Calculations on copper germanium telluride (Imm2, #44) (+1% (100) biaxial strain) with PBEsol yield a first-shell Ge bond distance (max.) of 2.707 Å and a strain perpendicular to the (100) plane of -0.951 %. With PBE, we obtain for Hf3Ti2NbN6 (Amm2) (+2.25% shear strain between [001] and [010]) an electronic DOS in a window of about ±0.4 eV centered on the Fermi energy of 0.353 states/eV per atom, an energy difference ΔE with respect to the unstrained lattice of 3.077 meV per atom and a τ_shear of 4.024 GPa. Calculations on ordered Ge0.2Si0.8C (R3m, #160) (biaxially strained by +3% in the (0001) plane, cell otherwise fixed) with GFN1-xTB (tight binding) yield a hole effective mass (harmonic mean over directions) of 0.780 m₀, an energy difference ΔE with respect to the unstrained lattice of 30.38 meV per atom and a half-trace of the in-plane stress tensor (compression negative) of 13.24 GPa. Experimentally, W0.75Mo0.25S2 (alloy, P63/mmc) has a band gap of 2.27 eV (1 layer, 300 K, scanning tunnelling spectroscopy). With rVV10, we obtain for ordered W0.75Mo0.25S2 (P-6m2, #187) (+3.6% shear deformation between [0001] and [11-20]) a calculated VBM–CBM gap of 0.80 eV. With PBEsol, we obtain for Zr2SnMoSe8 (P2/m, #10) an electronic DOS in a window of about ±0.4 eV centered on the Fermi energy of 0.417 states/eV per atom. With SevenNet-l3i5 (machine-learned potential), we obtain for NiCo2SiGe (P-6m2, #187) (+3% (0001) biaxial strain) a mean atomic volume of 12.9 Å^3/atom. With r2SCAN, we obtain for HfZr3Au6In6 (I-42m) (-0.8% biaxial strain in the (001) plane) a calculated VBM–CBM gap of 0.00 eV. With PBEsol, we obtain for BaIrAgIn2 (I4mm) (+1% uniaxial strain along [110]) a mean atomic volume of 24.5 Å^3/atom. With WC, we obtain for RhRu2Al3 (P-3m1, #164) (constrained to the RhNi2Al3 lattice) a calculated VBM–CBM gap of 0.00 eV. With r2SCAN, we obtain for TiCrCSi (R3m) a mean atomic volume of 11.9 Å^3/atom. Calculations on GaB5As6 (Pmm2, #25) (uniaxial strain ∥ [001]: -1%) with PBEsol yield a mean atomic volume of 14.9 Å^3/atom. With PBE, we obtain for Hg2ZnTe3 (C2) (+2% biaxial strain in the (100) plane) a mean atomic volume of 32.7 Å^3/atom. Calculations on ordered Si0.5Ge0.5 (P3m1, #156) (+1.5% (11-20) biaxial strain) with PBEsol yield a unit-cell parameter a of 3.971 Å, a cell length c of 19.50 Å, a ρ_calc of 3.811 g/cc, an average distance from each atom to its closest neighbor of 2.403 Å, a shortest Si–neighbor distance in the first coordination shell of 2.369 Å and a first-shell Si bond distance (max.) of 2.436 Å. With HSE06, we obtain for W3MoSe4Te4 (Pmm2) a calculated minimum direct band gap of 1.268 eV. With PW91, we obtain for lithium hexafluorostannate (P-31m, #162) a mean atomic volume of 11.5 Å^3/atom. With WC, we obtain for Mn5CdTe (P4/mmm, #123) an electronic DOS in a window of about ±0.4 eV centered on the Fermi energy of 0.867 states/eV per atom and a maximum atom-resolved spin moment of 3.006 μ_B. Calculations on rock salt magnesium monosulfide (Fm-3m, #225) with GW (G0W0@PBE) yield a calculated minimum direct band gap of 5.245 eV. When AlAs (F-43m) is measured, the smallest direct gap is 2.9 eV (zinc blende, photoresponse of surface barrier contact). Calculations on zinc-blende AlAs (F-43m) with PBE+D3(BJ) yield a calculated minimum direct band gap of 2.048 eV. With MACE-MPA-0 (machine-learned potential), we obtain for TiW2Al (Fm-3m, #225) (remark: without LO-TO splitting) a highest optical phonon frequency at Γ of 330 cm-1. With PBE+D3(BJ), we obtain for CuBiTe2 (R3m, #160) an electronic DOS in a window of about ±0.2 eV centered on the Fermi energy of 0.308 states/eV per atom. With PBE, we obtain for ScGa2AlO6 (R3) (+3% biaxial strain in the (0001) plane, other dimensions held) an average distance from each atom to its closest neighbor of 1.979 Å, a shortest Ga–neighbor distance in the first coordination shell of 1.995 Å and a first-shell Ga bond distance (max.) of 2.197 Å. With PBE+U, we obtain for Ba2Cr2MnO8 (C2/m, #12) a total magnetic moment per atom of 0.54 μB/atom. Calculations on FePb2TaO6 (Pmma, #51) with LDA (remark: not the ground state; doubtful: it includes the strain energy of another functional's geometry) yield a formation energy per atom of -2.13 eV per atom. Calculations on ordered In0.75Al0.25N (C2/m, #12) (+2% axial strain along [010] at fixed cross-section) with PET-MAD-S 1.6+D3(BJ) (machine-learned potential) yield an energy difference ΔE with respect to the unstrained lattice of 5.463 meV per atom and a uniaxial stress (tension positive) of 7.360 GPa.